Calculated properties

formula & space group & case & functional & calculated minimum direct band gap [eV] & measured \\
\hline
ordered W$_{0.5}$Mo$_{0.5}$S$_{0.75}$Se$_{1.25}$ & P3m1 & at 8 GPa & HSE06@PBE & 2.101 & - \\
BaSnO3 & Imma & +0.8% uniaxial strain along [001] & HSE06@PBE & 2.469 & unstrained BaSnO3 (Pm-3m): smallest direct gap 3.5 eV (single crystal, onset of direct absorption, approximate, ellipsometry) \\
lead tin titanium oxide (Pb$_2$SnTiO$_6$) & Fm-3m & - & PBE+U & 2.646 & - \\
ordered PbS$_{0.5}$Te$_{0.5}$ & Pmm2 & +3% biaxial strain in the (100) plane, other dimensions held & GGA-PBEsol & 0.561 & - \\
cubic perovskite cesium calcium fluoride & - & - & PBE+D4 & 6.977 & - \\
HfZr3O8 & Pmmm & on the lattice of HfTi3O8 & r²SCAN & 4.523 & - \\
thortveitite-type cadmium pyroarsenate & C2/m & +1.5% biaxial strain in the (001) plane & HSE06@PBE & 3.588 & - \\
Mo2S3Se & P3m1 & - & LDA (VWN) & 1.338 & - \\
rock-salt barium sulfide & - & - & r²SCAN & 2.647 & smallest direct gap 3.94 eV (NaCl type, single crystal, 2 K, direct gap at X point) \\
ordered AlSe$_{0.5}$S$_{0.5}$ & P-6m2 & +1.5% biaxial strain in the (0001) plane & revPBE+D3(BJ) & 2.069 & - \\
ScInN2 & P3m1 & - & GW (G0W0@PBE) & 2.121 & - \\
γ-silicon nitride & Fd-3m & +2.4% biaxial strain in the (001) plane, other dimensions held & HSE06@PBE & 4.331 & unstrained Si3N4 (Fd-3m): band gap 4.85 eV (powder, soft X-ray emission and absorption) \\
NaCl-type strontium oxide & - & - & LDA & 3.277 & smallest direct gap 5.79 eV (at X, at an unstated temperature, by optical measurements, on a single crystal) \\
CoSbS (cobalt antimony sulfide) & P2$_1$3 & -0.8% biaxial strain in the (001) plane & GGA-PBEsol & 0.675 & unstrained CoSbS (Pbca): band gap 0.69 eV (thermal gap from high-temperature resistivity, Arrhenius fit of resistivity) \\
19H-silicon carbide & - & +1.2% biaxial strain in the (0001) plane & HSE06@PBE & 4.126 & unstrained SiC (3C, F-43m): smallest direct gap 6.0 eV (298 K) \\
MoSe$_2$ (molybdenum diselenide) & - & two-dimensional (2D) nanosheet, on the lattice of MoS2 & HSE06@PBE & 2.482 & - \\